Computed values

According to r2SCAN0, orthorhombic KV2O4(IO3)3 (Ima2) has a cell volume per atom of 14.9 Å3/atom. In the lab, KV2O4(IO3)3 (Ima2) shows a volume of 15.30 Å³/atom (293 K, diffraction).